Simulation summary

Within r2SCAN meta-GGA, GdRh in Pm-3m is found to have a net magnetization of 3.48 μB per atom. In experiments on GdRh (phase not stated), the saturation moment per atom is 3.3 μB (4.2 K).

Within DFT (PBEsol), bixbyite Gd₂O₃ is found to have a V/N of 15.4 A^3/atom. As measured, it has a volume of 15.70 Å³/atom (diffraction).

CdTe was studied in B3LYP, where its highest Γ-point phonon frequency including LO-TO splitting equals 156 cm-1 and its wavenumber of the LO mode at the zone centre equals 156 cm-1. When it is measured, the zone-centre LO phonon is 167 cm⁻¹ (293 K).

Within r²SCANh, Pd is found to have a net magnetization of 0.48 μB per atom.

tetragonal ADA (NH₆AsO₄) was studied in rVV10, where its formation energy per atom equals -0.90 eV per atom. In experiments on it, the formation enthalpy is -1059.8 kJ/mol (single crystal, 298.15 K).

Within vdW-DF-cx, hercynite (FeAl₂O₄) is found to have a formation energy per atom of -2.52 eV per atom. As measured, it has a formation enthalpy of -1995.3 kJ/mol (298 K).

Ba₂YInTe₅ in Cmc2₁, No. 36 was studied in B3LYP, where its formation energy per atom equals -1.58 eV per atom.

β-MgMoO₄ was studied in DFT (PBEsol), where its calculated minimum direct band gap equals 3.74 eV. Experiment gives it an optical gap of 4.97 eV (the energy at which the edge's Urbach tails converge, from 100 to 500 K, by optical absorption, on a single crystal).

MnP-type CrAs was studied in SCAN, where its incompressibility equals 107 GPa.

InAs was studied in PBE+D3, where its formation energy per atom equals -0.18 eV per atom. In experiments on it, the formation enthalpy is -58.6 kJ/mol (298 K).

Within DFT-LDA, L12 FePt3 in Pm-3m is found to have a V/N of 14.0 A^3/atom. When it is measured, the volume is 14.42 Å³/atom (diffraction).

Within PBE+D3, zinc-blende ZnS in F-43m is found to have a C33 of 103 GPa, a C44 of 47.1 GPa and a C66 of 47.1 GPa. In experiments on it, the C44 is 46.1 GPa (at room temperature, on a single crystal).